DFT results

Task: estimate the DFT (LDA) result for substitutional Si on the Ga site (Si_Ga) in SnGa₂Au₂ (space group P6₃/mmc, No. 194) (1 of 12 replaced) (remark: doubtful: it includes the strain energy of another functional's geometry).
Answer: substitution energy 0.5 eV

Q: What does vdW-DF-cx give for a neutral Al-on-Ag antisite defect (Al_Ag) in AlCuAgTi (space group P4mm, No. 99) (32 atoms/cell)?
A: The density of electronic states g(E) within roughly 0.4 eV on either side of the Fermi level is 0.648 states/eV per atom.

Task: estimate the hybrid DFT (HSE06) result for Sn₂AgAu(010) (space group P2₁/m, No. 11) (4.3 Å thick film).
Answer: density of electronic states g(E) within roughly 0.2 eV on either side of the Fermi level 0.296 states/eV per atom

Task: estimate the HSE12s+SOC result for HgLiRbF₆(112̄0) (space group P312, No. 149) (5.4 Å thick film).
Answer: theoretical energy band gap 1.6 eV

As measured, PbO2 (P42/mnm) has a volume of 13.88 Å³/atom (diffraction).
Task: estimate the r2SCAN+rVV10 result for pyrite-type PbO₂ (space group Pa3̄, No. 205).
Answer: mean atomic volume 13 A^3/atom

Q: What does DFT-PBEsol give for Nb₂TaHfC₄ (space group R3m, No. 160)?
A: The elastic constant C33 is 555.0 GPa, the elastic constant C44 is 251.6 GPa, the Poisson's ratio (Voigt–Reuss–Hill average) is 0.210, the v_L (polycrystal) is 7.428 km s⁻¹, the transverse acoustic velocity v_T in polycrystalline form is 4.498 km s⁻¹ and the θ_D from the mean sound velocity is 660.2 K.

Q: What does MACE-MPA-0+D3(BJ) (machine-learned potential) give for a neutral H interstitial (Hᵢ) in TaS₂H (space group R3m, No. 160) (28-atom supercell, referenced to the pure elements)?
A: The E_form is 0.2 eV.

Q: What does DFT (LDA) give for Te substituting for Se (site 1 of 4) in Zn3SSe2 (space group Cm) (1 in 12)?
A: The theoretical largest gap near E_F is 1.088 eV and the theoretical electronic gap between occupied and empty levels is 1.088 eV.

Task: estimate the DFT (r2SCAN) result for AgCu₂Pd₆V₃ (space group Cmmm, No. 65).
Answer: Cu–neighbour distance averaged over the 12 closest atoms 2.737 Å

Q: What does DFT-PBEsol give for substitutional Co on the Mn site (Co_Mn) in Fe₂MnSi (space group Fm3̄m, No. 225) (1 of 8 replaced)?
A: The density of electronic states g(E) within roughly 0.4 eV on either side of the Fermi level is 0.899 states/eV per atom, the spin polarization around the Fermi energy is 63.37 %, the net spin magnetic moment per cell is 22.99 μ_B and the maximum site-projected spin moment is 2.350 μ_B.

Task: estimate the DFT (r2SCAN) result for AgH₂SO₅ (space group P1̄, No. 2).
Answer: cell parameter a 5.223 Å, unit-cell edge length b 5.310 Å and lattice parameter c 7.757 Å

Task: estimate the DFT-PBEsol result for Ge substituting for Sn in SrSnTeO6 (space group P312) (1 in 6).
Answer: theoretical largest gap near E_F 2.787 eV and theoretical electronic gap between occupied and empty levels 2.787 eV

Q: What does r2SCAN+rVV10 give for Ni₃Ti₂(001) (space group Cmcm, No. 63) (4.3 Å thick film)?
A: The density of electronic states g(E) within roughly 0.2 eV on either side of the Fermi level is 0.927 states/eV per atom.

Q: What does DFT-PBEsol give for a (101̄0) slab of SnTi₂ (thickness: approx. 8 Å)?
A: The density of electronic states g(E) within roughly 0.2 eV on either side of the Fermi level is 1.228 states/eV per atom.

Task: estimate the OFR2 result for CoNbSi (space group F4̄3m, No. 216).
Answer: orientationally averaged effective hole mass (harmonic average) 0.559 m0

Task: estimate the DFT (r2SCAN) result for Al₄GaScN₆ (space group P3m1, No. 156).
Answer: cell parameter a 3.176 Å and lattice parameter c 15.40 Å